With MACE-MPA-0 (machine-learned potential), we obtain for K2SO4 in I4/mmm (remark: doubtful: it relaxed to a cell whose proportions differ from the given one's by over 8%) a formation energy of -1.2 eV/atom. When K2SO4 (Pnma) is measured, the formation enthalpy is -1438 kJ/mol. Calculations on monoclinic Fe4CoNi in P2/m, #10 with r2SCAN yield a volume of 12 Å³/atom.